Crystal & Symmetry & Case & Method & Remark & Result & experimental value \\
\hline
ordered Cd0.75Hg0.25Te & Pmm2 & - & AK13 & - & calculated widest DOS gap near the Fermi level EF 1.227 eV; calculated E_gap (HOMO-LUMO) 1.227 eV & Cd0.75Hg0.25Te (alloy, F-43m): optical gap 1.15 eV (film, electrodeposited as x = 0.72, annealed at 300 C with Hg loss, optical absorption) \\
Hg3ZrS2Cl6 & P21/c & - & HSE06 & - & calculated widest DOS gap near the Fermi level EF 3.987 eV; calculated E_gap (HOMO-LUMO) 3.987 eV & - \\
tetragonal PbTiO3 & P4mm & - & PBEsol & - & calculated widest DOS gap near the Fermi level EF 1.697 eV; calculated E_gap (HOMO-LUMO) 1.697 eV & - \\
ordered Sc0.2In0.8N & Cm & neutral missing N atom (site 2 of 5), 30-atom host supercell & DD-r²SCANH & - & calculated widest DOS gap near the Fermi level EF 1.240 eV; calculated E_gap (HOMO-LUMO) 0.554 eV; net μ_spin per cell 1 Bohr magnetons; highest spin magnetic moment among all atomic sites 0.085 Bohr magnetons & - \\
LiAgPb2Cl6 & R3 & S substituting for Cl (site 2 of 2), 1 in 18 & HSE06 & - & calculated widest DOS gap near the Fermi level EF 2.798 eV; calculated E_gap (HOMO-LUMO) 1.124 eV; net μ_spin per cell 1 Bohr magnetons; highest spin magnetic moment among all atomic sites 0.401 Bohr magnetons & - \\
NaBaAgSnS4 & I-4 & As on the S site, 25% As substitution & revTPSS & - & calculated widest DOS gap near the Fermi level EF 1.117 eV; calculated E_gap (HOMO-LUMO) 0.000 eV & - \\
Al3PAsSb & P3m1 & Si on the As site (site 1 of 2), 1/8 substitution & r²SCAN+D4 & doubtful & calculated widest DOS gap near the Fermi level EF 0.716 eV & - \\
Mg2CdO3 & Cc & neutral missing Mg atom (site 2 of 2), 36-atom host supercell & DD-r²SCANH & doubtful & calculated widest DOS gap near the Fermi level EF 1.665 eV & - \\
LaScGe2O7 & C2 & - & WC & - & calculated widest DOS gap near the Fermi level EF 4.030 eV; calculated E_gap (HOMO-LUMO) 4.030 eV & - \\
ilmenite-type MgGeO3 & R-3 & In on the Mg site, 1/8 substitution & WC & - & calculated widest DOS gap near the Fermi level EF 3.317 eV; calculated E_gap (HOMO-LUMO) 0.000 eV & undoped MgGeO3 (Pbca): optical gap 5.68 eV (polycrystal, 295 K, diffuse reflectance) \\
LaInO3 & P63/mmc & Sr on the La site, 1/6 substitution & DD-r²SCANH & doubtful: the k-mesh, or the interpolation on it, may be too coarse & calculated widest DOS gap near the Fermi level EF 3.664 eV; calculated E_gap (HOMO-LUMO) 0.487 eV & - \\
GeSe2 & I-42d & Cu on the Ge site, 1/10 substitution & r2SCAN & - & calculated widest DOS gap near the Fermi level EF 1.486 eV; calculated E_gap (HOMO-LUMO) 0.000 eV & undoped GeSe2 (amorphous, glass): optical gap 2.24 eV (approximate) \\